SevenNet-0 (machine-learned potential) gives Sb₂FeGaO₆ (R3) a volume of 13.1 Å^3/atom. DFT (PBE) gives L10 iron platinum a unit-cell edge length a of 2.726 angstrom, a c of 3.767 angstrom, a mass density of 14.89 g/cc, a mean nearest-neighbour (NN) spacing of 2.695 angstrom, a minimum first-shell distance around Fe of 2.695 angstrom and a distance from iron to the furthest atom in its first coordination sphere of 2.726 angstrom. Experimentally, it has a = 2.722, c = 3.7 Å (diffraction). Experimentally, FePt (tetraferroplatinum, tetragonal, P4/mmm) has a density of 15.16 g/cm³. rSCAN gives SrCaAu4As4 (C2/m) a near-Fermi-level density of states (DOS, window half-width ≈ 0.2 eV) of 0.161 states/eV per atom. r2SCAN meta-GGA predicts that a sheet of nickel chloride (NiCl₂) (+1.2% biaxial strain in its plane) has an IP of 7.40 eV. DFT (PBEsol) gives Ga₃AlP₄ (P3m1) a volume of 20.2 Å^3/atom. DFT (PBEsol) gives W₃CP₂ (R32) a near-Fermi-level density of states (DOS, window half-width ≈ 0.2 eV) of 0.400 states/eV per atom, a shear modulus (VRH average) of 152.4 GPa, a VRH-averaged elastic modulus E of 389.6 GPa, an elastic modulus C11 of 432.7 GPa, an elastic modulus C12 of 188.5 GPa and an elastic modulus C13 of 216.0 GPa. MACE-MPA-0 (machine-learned potential) gives GaGe2SbS5 (P3m1) (remark: doubtful: it includes the strain energy of another functional's geometry) a ΔEf of -0.27 eV/atom. HSEsol predicts that hafnium germanate (HfGeO₄) (Cmmm) (+5.4% shear strain between [001] and [100]) has a calculated minimum vertical band gap of 3.166 eV. DFT (PBEsol) gives Zr3TiSiAl3 (Pm) (remark: doubtful: it includes the strain energy of another functional's geometry) a ΔEf of -0.48 eV/atom. rev-vdW-DF2 predicts that CuBr2 (P-3m1) has a mass density of 5.322 g/cc, a mean nearest-neighbour (NN) spacing of 2.579 angstrom, a unit-cell edge length a of 3.699 angstrom, a c of 5.879 angstrom and an avg. NN distance at the Cu site (6 neighbors) of 2.579 angstrom. Experiment gives CuBr2 (phase not stated) a density of 4.71 g/cm³ (monoclinic crystals). GW (G0W0@PBE) gives AgBr (F-43m) a calculated Eg of 2.41 eV. In experiments on AgBr (Fm-3m), the band gap is 2.8 eV (probably optical gap). PET-MAD-S 1.6 (machine-learned potential) gives Sc₄AlN₅ (R3̄m) (remark: without LO-TO splitting) a highest Γ-point phonon frequency of 720 cm-1.